DFT results

Crystal & Space group & System & Theory & Theoretical band gap E$_{g}$ [eV] & measured \\
\hline
SrZnNF(100) surface & P4/nmm, No. 129 & 3.7 Å film & DFT-PBE & 0.88 & - \\
Sc$_{2}$TaNbO$_{8}$ & P2, No. 3 & - & GW (G0W0 from PBEsol) & 5.40 & - \\
elemental rhodium (Rh) & - & (001) surface plane, 11.5 Å film & WC & 0.00 & bulk Rh (Fm-3m): band gap 0 eV (a metal, no gap) \\
ZnSnAsSb(11$\bar{2}$0) surface & R3m, No. 160 & 4.3 Å film & rev-vdW-DF2 & 0.65 & - \\
α-SnO & P4/nmm & sheet, 1 layer & DFT (LDA) & 2.95 & SnO (P4/nmm): optical gap 4.2 eV (nanostructure, 1 layer, electron energy-loss onset) \\
MgZn$_{2}$Te$_{3}$(11$\bar{2}$0) surface & P3m1, No. 156 & 4.4 Å film & HSE06@PBE & 3.33 & - \\
CdZn$_{5}$S$_{5}$O & P3m1, No. 156 & - & hybrid DFT (HSE06) & 1.85 & - \\
C14 Laves phase KAu$_{2}$ & P6$_{3}$/mmc, No. 194 & - & DFT-PBE & 0.00 & - \\